Calculated properties

| Crystal | Space group | Case | Theory | Remark | Result | expt. |
|---|---|---|---|---|---|---|
| Pt2Mo2SeTe7 | Pm | - | optB88-vdW | doubtful: it includes the strain energy of another functional's geometry | E_f -0.17 eV/atom | - |
| LuIn3 | Pm-3m | - | PBE | - | K_0 53 GPa | - |
| ZrTiS4 | P4/nbm | initial structure: P4/nbm | r2SCAN+rVV10 | - | average volume per atom 19.6 Å³ per atom | - |
| InAl4As3Sb2 | R3m | - | PBE | - | CBM effective mass 0.08 m_0 | - |
| YCl3 | - | sheet, +0.75% biaxial strain in its plane | LDA (VWN) | - | calculated band-gap energy 4.95 eV | - |
| Ge2ZrTiO6 | R3m | - | SevenNet-0 (machine-learned potential) | without LO-TO splitting | ω_max(Γ) 746 cm^-1 | - |
| silica (SiO2) | P6_322 | +2.4% (0001) biaxial strain, out-of-plane dimension fixed | PBE | - | CBM effective mass 0.57 m_0 | SiO2 (amorphous): electron mass = 0.5 m_e (film, tunnelling effective mass, thermally grown thin oxide, Fowler-Nordheim tunnelling) |
| RuZrMo4N6 | P3m1 | - | PBE | - | N(E) within ~0.4 eV of E_F 0.552 states/eV per atom | - |
| Ba2ZrTiO6 | Fm-3m | - | PBEsol | doubtful | harmonic mean of the directional hole effective masses 1.189 m_0 | - |
| Hf3TiN4 | P2_1/m | - | PET-OMat-S (machine-learned potential) | - | average volume per atom 11.2 Å³ per atom | - |
| tin nitride (Sn3N4) | I-43d | - | PET-OMAD-S+D3(BJ) (machine-learned potential) | - | G_VRH 25.50 GPa; modulus of elasticity (Hill average) 69.18 GPa; c11 85.50 GPa; c12 77.81 GPa; c44 67.66 GPa; isotropic Poisson ratio (VRH) 0.356 | Sn3N4 (γ, spinel, Fd-3m): shear modulus = 64 GPa (nanoindentation) |
| B4SbP3 | P-43m | biaxially strained by +1% in the (110) plane | PBE | - | mass density 3.976 g/cc; mean nearest-neighbour distance 2.036 Å; d_min(B–first shell) 2.013 Å; longest B–neighbour distance in the first coordination sphere 2.197 Å; out-of-plane strain normal to (110) -0.270 % | - |
| Sc2CO | R-3m | +1.6% (0001) biaxial strain, out-of-plane dimension fixed | MACE-MPA-0 (machine-learned potential) | - | strain energy 9.079 meV per atom; mean in-plane normal stress in the tension-positive convention 7.243 GPa | - |
| CoAuTe4 | P21/c | - | PBEsol | - | average volume per atom 23.0 Å³ per atom | - |
| berlinite aluminum phosphate | P3_121 | +2% (0001) biaxial strain, out-of-plane dimension fixed | LDA | doubtful | harmonic mean of the directional hole effective masses 3.781 m_0 | - |
| WMo3Se8 | Pmm2 | biaxially strained by +1.5% in the (010) plane | GFN1-xTB (tight binding) | doubtful: it relaxed to a cell whose proportions differ from the given one's by over 8% | average volume per atom 20.3 Å³ per atom | - |
| B2 MgAg | Pm-3m | - | r²SCAN | - | average volume per atom 18.0 Å³ per atom | volume = 16.85 Å³/atom (diffraction) |
| Cs2AgGaCl6 | P4/mmm | pressurized to 4 GPa | PBE | - | N(E) within ~0.2 eV of E_F 0.102 states/eV per atom | - |
| MgScGaO4 | R3m | [0001] axis strained uniaxially by +4.5% | TPSS | - | calculated direct band gap 3.010 eV | - |
| GaAlP2 | R3m | - | GFN1-xTB (tight binding) | without LO-TO splitting | ω_max(Γ) 370 cm^-1 | - |
| Mg3Zn3Al4N8 | C2 | -3% uniaxial strain along [010] | HSE06@PBE | - | calculated direct band gap 3.502 eV | - |
| Fe5Co2 | Fmmm | biaxially strained by +1.6% in the (001) plane | PBEsol | - | spin polarization P close to the Fermi level -20.63 %; largest local spin magnetic moment μ_spin 2.480 Bohr magnetons; mean in-plane normal stress in the tension-positive convention 5.278 GPa | - |
| HfNbTiN3 | Imm2 | - | vdW-DF-C09 | - | E_f -2.01 eV/atom | - |
| purple gold (AuAl2) | - | pressurized to 1.5 GPa | PBE | - | N(E) within ~0.2 eV of E_F 0.303 states/eV per atom; average band velocity magnitude at E_F 11.00 10⁵ m/s | - |